Simulation summary

Compound & Symmetry & System & Theory & Result & experimental value \\
\hline
InGa$_5$N$_6$ & C2, monoclinic & - & DFT-PBEsol & computed lowest direct band-gap energy E$_{dir}$ 1.197 eV & - \\
Mg2CdZn2S5 & I-4m2 & (100) surface, 3.9 Å film & DFT-PBEsol & computed lowest direct band-gap energy E$_{dir}$ 2.650 eV & - \\
NaGeP & P6$_3$mc, hexagonal & - & DFT-HSE06 & computed lowest direct band-gap energy E$_{dir}$ 1.973 eV & - \\
CaLa$_2$ZrO$_6$ & P2$_1$/c, monoclinic & - & r2SCAN-L & computed lowest direct band-gap energy E$_{dir}$ 4.507 eV & - \\
MgCuP & F$\bar{4}$3m, cubic & - & N12-SX & computed lowest direct band-gap energy E$_{dir}$ 1.824 eV; m$_h$* (harmonic average over directions) 0.277 m0 & - \\
ordered AlP$_{0.4}$Sb$_{0.6}$ & I$\bar{4}$m2, tetragonal & - & DFT-HSE06 & computed lowest direct band-gap energy E$_{dir}$ 1.312 eV; m$_h$* (harmonic average over directions) 0.246 m0 & - \\
AgInS2 & Pmn21 & (100) surface, 8.2 Å film & PBEsol+D3(BJ) & computed lowest direct band-gap energy E$_{dir}$ 1.231 eV & bulk AgInS2 (I-42d): band gap = 1.86 eV (300 K, polarized electroreflectance) \\
Ba$_2$OsH$_6$ & Fm$\bar{3}$m, cubic & (111) slab, 4.6 Å film & N12-SX & computed lowest direct band-gap energy E$_{dir}$ 1.766 eV & - \\